Computed values

Ba3Sr9Bi4Br12 (R-3m), (10-17) surface | r²SCAN (remark: perhaps lowered by a distortion) | specific surface energy: 0.42 J/m^2
K2W4O13 (P-3) | HSE06 | calculated direct gap E_g^dir: 3.87 eV
SbS (P-3m1), (0001) facet | r2SCAN+D4 | work function φ: 5.02 eV
GaAlO2 (R-3m) | r²SCAN | average volume per atom: 10.3 Å³/atom
Rb2AgSbO4 (P4/mmm) | r²SCAN | formation energy: -1.32 eV/atom
Y2Si2O7 (C2) | r2SCAN+rVV10 | shear modulus of elasticity: 52 GPa | Young's modulus E: 136 GPa; vs measured: Y2Si2O7 (C2/m): shear modulus = 65 GPa; Y2Si2O7 (beta (type C), C2/m): Young's modulus = 188 GPa (ceramic, 300 K, nanoindentation)
Mg4TeSe3 (R-3m) | DD-r2SCANH with spin-orbit coupling | calculated E_g: 1.33 eV
LiTaO2 (P6_3/mmc) | the study of doping limits (r2SCAN, against HSE06's band edges) | n-type doping limit below the CBM: 1.32 eV
PdGe (P4/nmm) | PBEsol | shear modulus of elasticity: 39 GPa | Young's modulus E: 108 GPa
NaAlI4 (Pnma), Te on I's site | the study of a defect (r2SCAN+rVV10, against HSE06's band edges) | acceptor-related emission peak energy: 1.92 eV | E_f(defect) at E_F = (E_V + E_C)/2 for the most favorable chemical potentials: 1.03 eV
Y3InO5S (R3m) | HSE06 | average volume per atom: 15.3 Å³/atom
Cr23RuO72 (Pm) | r2SCAN+rVV10 | average volume per atom: 13.8 Å³/atom
Ti3AlGeSi4 (Cmcm), (191) facet | r²SCAN | work function φ: 4.40 eV
Ta7MoN8 (Imm2) | r²SCAN | average volume per atom: 10.7 Å³/atom
AgAlSnSe4 (Imma), (013) facet | r²SCAN (remark: perhaps lowered by a distortion) | specific surface energy: 0.38 J/m^2
YMn2Ge2 (I4/mmm) | r²SCAN | net magnetization: 0.00 T | modulus of the electron spin polarization P(E_F): 0.00 %
BaTa2O6 (Fm-3m) | HSE06 | calculated direct gap E_g^dir: 3.45 eV | ρ: 7.84 g/cm^3 | energy relative to competing phases: 83 meV per atom; vs measured: BaTa2O6 (hexagonal, P6/mmm): density = 7.65 g/cm³ (experimental density); BaTa2O6 (tetragonal, P4/mbm): band gap = 3.8 eV
Ta7TeS13 (R3) | r2SCAN+rVV10 (remark: the magnetic order is undecided) | maximum local magnetic moment: 0.30 Bohr magnetons | net magnetization: 0.13 T | modulus of the electron spin polarization P(E_F): 49 % | energy of the lowest non-ferromagnetic order relative to the ferromagnetic state: 0.0 meV per magnetic atom
Ce2Gd4NiO12 (P-1) | HSE06 | calculated E_g: 2.87 eV
pyrochlore Pt2In2O7 | r²SCAN | formation energy: -1.29 eV/atom
Ca3Zn3Al10Te20 (P1) | HSE06 | calculated E_g: 2.30 eV
ZnNiO2 (R-3m) | PET-OMat corrected by r2SCAN+U, by classical dynamics (remark: an upper limit) | base-10 logarithm of the oxygen tracer diffusivity D* (or its upper bound) at 1200 K and 2% vacancies on the O sublattice, by MD using a DFT-corrected machine-learning potential: -8.45 cm²/s | log O-ion conductivity (or upper bound) at 1200 K with 2% O vacancies: -2.97 log₁₀ of S/cm
Ca18Ac9P8NBr36 (P3m1) | an estimate of Ce³⁺'s light (r2SCAN+U ΔSCF and a learned potential's force constants, scaled to measurement) | estimated Ce³⁺ 5d→4f emission energy: 1.88 eV
Rb2NaRuBr6 (P2_1/c), double counting: following, kelvin: 600 | PBEsol+DMFT at 600 K | magnetic-ion contribution to the states at the poorer edge of the DMFT gap (0 if there is no gap or a wide band sets it): 75 %
Rh4Pd3 (R-3m), (0001) facet | r²SCAN (remark: on (0001), with the saddle 0.05 eV below the gas) | kinetic barrier to dissociative adsorption of H2 gas with the r2SCAN meta-GGA: 0 eV
LaBiGa2O6 (Cmc21) | r2SCAN, averaged at 300 K, over all directions | average effective mass of holes: 1.71 m₀
Ga2Ge2O7 (P2_1/c) | r2SCANh | formation energy: -1.91 eV/atom
Li19Ga8C48 (P-3m1) | r2SCAN+rVV10 | average volume per atom: 10.0 Å³/atom
Tl2AlF5 (P4/mmm) | r²SCAN | calculated direct gap E_g^dir: 4.48 eV
Sc2Zr3In10Sn5 (F222) | r²SCAN | magnetization M: 0.00 μB/atom
FeNiB (Fmmm) | r²SCAN | average volume per atom: 8.9 Å³/atom
Tm6MgS8 (Fm-3m) | r²SCAN | ρ: 6.87 g/cm^3 | energy relative to competing phases: 4 meV per atom | N(E_F): 0.24 per eV per atom